Calculations on TaSi2C3 (P63mc) with GGA-PBEsol yield a volume of 11.5 Å³/atom.
With GGA-PBEsol, we obtain for MgPt2In (Pmm2, no. 25) a bulk modulus of 153 GPa.
With r2SCAN meta-GGA, we obtain for Tl6Si5 (R-3c, no. 167) a density of 7.998 g/cm³, a mean distance to the nearest neighbour of 2.646 Å, a lattice constant a of 12.60 Å, a lattice constant c of 12.39 Å and a mean distance from the Tl site to its 5 nearest neighbours of 2.885 Å.
Calculations on Mn3Co4Pb (I4/mmm) with PET-OMat-S (machine-learned potential) yield an elastic constant C44 of 101.7 GPa, a Poisson's ratio (Hill average) of 0.298, a longitudinal speed of sound in a polycrystal of 5.253 km/s, a transverse speed of sound in a polycrystal of 2.818 km/s and an elastic Debye temperature of 401.1 K.
With DD-r2SCANH, we obtain for wurtzite BP (P6_3mc, no. 186) ((11-20) biaxial strain, ε = +0.75%) a calculated band gap of 1.74 eV. Experimentally, unstrained BP (F-43m) has a band gap of 2.0 eV (300 K).
Calculations on AlB4N3P2 (R3m, no. 160) with GGA-PBEsol (remark: doubtful: the gap is so narrow that the bands may be crossed or inverted) yield a calculated smallest direct gap of 1.079 eV.
Calculations on RbCdP (P4/nmm) with r2SCAN meta-GGA yield a lowest optical phonon at the zone centre (negative if imaginary) of 71.22 cm⁻¹, a mean lattice thermal conductivity at 300 K of 2.639 W/(m K), a lattice thermal conductivity across the c axis at 300 K of 3.235 W/(m K), a lattice thermal conductivity along the c axis at 300 K of 1.445 W/(m K) and a mean lattice thermal conductivity at 300 K with a single isotope of each element of 2.679 W/(m K).
With r2SCAN+rVV10, we obtain for NiCuZnAl (F-43m, no. 216) (at the lattice parameters of PdCuZnAl) a density of states within about 0.2 eV of the Fermi level of 0.346 states/eV per atom, a mean Fermi velocity of 9.134 10⁵ m/s and a largest spin moment on one atom of 0.000 μB.
Calculations on TiAl3-type TaPd3 (uniaxial [100] strain of +3.6%, laterally clamped) with v2-sregTM yield a calculated band gap of 0.00 eV.
Calculations on LaSc2Ga2 (I4/mmm, no. 139) with GGA-PBEsol yield a resistivity times mean free path, ρλ (in the basal plane) of 23.21 10⁻¹⁶ Ω m², a resistivity times mean free path, ρλ (along c) of 16.40 10⁻¹⁶ Ω m², a Poisson's ratio (Hill average) of 0.269, a longitudinal speed of sound in a polycrystal of 4.736 km/s, a transverse speed of sound in a polycrystal of 2.662 km/s and an elastic Debye temperature of 308.5 K.
Calculations on A15 V3Au (Pm-3n) (-2.4% biaxial strain in the (001) plane) with GGA-PBEsol yield a calculated band gap of 0.00 eV. In the lab, unstrained V3Au (A15, Pm-3n) shows a band gap of 0 eV (a metal, no gap).
With GGA-PBEsol, we obtain for CaYCuZn (F-43m, no. 216) an elastic constant C44 of 36.07 GPa, a Drude plasma energy (mean over directions) of 4.510 eV, a resistivity times mean free path, ρλ (mean over directions) of 13.37 10⁻¹⁶ Ω m², a Poisson's ratio (Hill average) of 0.274, a longitudinal speed of sound in a polycrystal of 4.403 km/s and a transverse speed of sound in a polycrystal of 2.457 km/s.
Calculations on Ga2AlBAs4 (R3m, no. 160) with r2SCAN meta-GGA yield a formation energy of -0.26 eV/atom.
Calculations on TiRuSi (Pnma) with r2SCAN+rVV10 yield a density of states within about 0.4 eV of the Fermi level of 0.444 states/eV per atom.
With DFT-LDA, we obtain for gray As (R-3m) (-1% uniaxial strain along [11-20]) a lowest optical phonon at the zone centre (negative if imaginary) of 154.8 cm⁻¹.
With HSE06 hybrid DFT, we obtain for Hf3V2In (Cmmm) a density of states within about 0.2 eV of the Fermi level of 0.274 states/eV per atom, a spin polarisation near the Fermi level of -72.69 % and a largest spin moment on one atom of 2.441 μB.
Calculations on Ba2GaSi3 (Pmm2, no. 25) with HSE06 hybrid DFT yield a calculated band gap of 0.00 eV.
Calculations on cubic AlAs (+3% axial strain in the [110] direction) with r2SCAN meta-GGA yield a lowest optical phonon at the zone centre (negative if imaginary) of 346.0 cm⁻¹, a mean electronic relative permittivity of 8.308 and a long-wavelength refractive index (mean over directions) of 2.882. In experiments on unstrained AlAs (F-43m), the refractive index is 3.18 (near band-gap wavelength). In experiments on unstrained AlAs (sphalerite, F-43m), the electronic permittivity is 8.16 (extrapolated to high frequency).
Calculations on BaSr2CaSe4 (P2/m, no. 10) with PET-OMAD-S+D3(BJ) (machine-learned potential) (remark: without LO-TO splitting) yield a highest zone-center phonon of 192 cm-1.
With HISS, we obtain for VPdNi2Ge2 (P4mm, no. 99) (at 15 GPa) a calculated band gap of 0.00 eV.
With rVV10, we obtain for Sn3ZnO4 (Amm2, no. 38) ((001) biaxial strain, ε = -3%) a lowest optical phonon at the zone centre (negative if imaginary) of 66.97 cm⁻¹.
With WC, we obtain for Ni3Zn3Ga (R-3m, no. 166) (remark: doubtful) a density of states within about 0.2 eV of the Fermi level of 0.345 states/eV per atom.
Calculations on WSnO4 (Pnna) (+0.5% biaxial strain in the (001) plane) with HSE06 hybrid DFT (remark: doubtful: two programs disagree under PBEsol) yield a calculated band gap of 2.42 eV. Experiment gives unstrained WSnO4 (α, orthorhombic, Pnna) a band gap of 1.7 eV.
Calculations on LaAgPdIn (R3m, no. 160) with GGA-PBEsol yield a bulk modulus of 69 GPa.
With DFT-LDA, we obtain for NaAlSe2S (Cm, no. 8) (remark: doubtful: the gap is so narrow that the bands may be crossed or inverted) a calculated smallest direct gap of 0.236 eV.
With LAK, we obtain for W3MoN4 (P-6m2, no. 187) a density of states within about 0.2 eV of the Fermi level of 0.503 states/eV per atom.
Calculations on RuAg (P4/mmm, no. 123) with GGA-PBEsol (remark: without LO-TO splitting) yield a highest zone-center phonon of 217 cm-1.
Calculations on HfZrB4 (Pmma, no. 51) (2/2 superlattice) with MS2 yield a density of states within about 0.4 eV of the Fermi level of 0.094 states/eV per atom.
With GAM, we obtain for Ga2PN (P4/mmm, no. 123) (remark: doubtful: the cell and its end members may not have kept one structure) an energy of mixing from GaN and GaP in the Fm-3m structure of 287.5 meV/atom.
Calculations on In4P2AsSb (P-4m2) with PET-OMAD-S (machine-learned potential) yield a volume of 28.2 Å³/atom.
Calculations on Ba2SnF8 (C2/m, no. 12) with r2SCAN meta-GGA yield an electron effective mass of 0.75 m_e.
Calculations on HfPtRhIn (F-43m, no. 216) with HSE06 hybrid DFT (remark: without LO-TO splitting) yield a highest zone-center phonon of 161 cm-1.